- ordered Cs0.5K0.5 (space group Cmcm): DFT-PBE atomic volume 95 A^3/atom
- YLuO2Cl2 (space group Pmmn): DFT-r2SCAN atomic volume 19 A^3/atom
- La2NaCsO4 (space group P21/m): r2SCAN+rVV10 atomic volume 19 A^3/atom
- IrRe3Hf2 (space group P63/mmc): DFT-r2SCAN atomic volume 17 A^3/atom
- Ni2Y2Ge (space group Immm): DFT-r2SCAN atomic volume 18 A^3/atom
- CuRa4O5 (space group Immm): r2SCAN+rVV10 atomic volume 20 A^3/atom
- Cu3FeC4N4 (space group Cm): DFT-r2SCAN atomic volume 15 A^3/atom
- Ru2RbO5F (space group Cm): r2SCAN+rVV10 atomic volume 16 A^3/atom
- rhombohedral Sb2Se3 (space group R-3m): DFT-r2SCAN atomic volume 28 A^3/atom; vs lab value: Sb2Se3 (Pnma): volume 26.92 Å³/atom (diffraction)
- Ruddlesden-Popper Ba2PbO4 (space group I4/mmm): r2SCAN+rVV10 atomic volume 18 A^3/atom; vs lab value: volume 17.53 Å³/atom (diffraction)
- Bi3O4Cl (space group P4/mmm): r2SCAN+rVV10 atomic volume 17 A^3/atom; vs lab value: Bi3O4Cl (C2/c): volume 18.66 Å³/atom (293 K, diffraction)
- α-zirconium nitride iodide: vdW-DF-cx atomic volume 24 A^3/atom
- barium titanium borate (space group P63/m), NM calculation: r2SCAN+rVV10 atomic volume 12 A^3/atom; vs lab value: BaTi(BO3)2 (R-3): volume 11.92 Å³/atom (diffraction)
- PtFeGe2 (space group P21/m): DFT-r2SCAN atomic volume 15 A^3/atom
- Au2Hg3S4 (space group C222): r2SCAN+rVV10 atomic volume 25 A^3/atom
- Ga7Mn9Ge4 (space group P4mm): DFT-r2SCAN atomic volume 15 A^3/atom